Simulation summary

When PtAl4Si (P4/mmm) is calculated with HSE06, the stiffness matrix element C33 is 167.3 GPa, the stiffness matrix element C44 is 84.41 GPa, the Poisson's ratio (Hill) is 0.276, the longitudinal sound velocity vl (polycrystalline) is 6.058 km/s, the polycrystalline transverse sound velocity is 3.371 km/s and the ΘD (elastic) is 431.5 K.
Experiment gives AgAlS2 (I-42d) a volume of 20.80 Å³/atom (diffraction). We ran optPBE-vdW on chalcopyrite AgAlS2 and found that its V/N is 21.9 Å^3/atom.
We ran r2SCAN on HgZn2SSe2 (Cm) and found that its formation energy from the elements is -0.67 eV atom⁻¹.
When CaFe2O3 (calcium iron oxide) (Immm) is calculated with HSE06, the net magnetization is 1.33 μB/atom.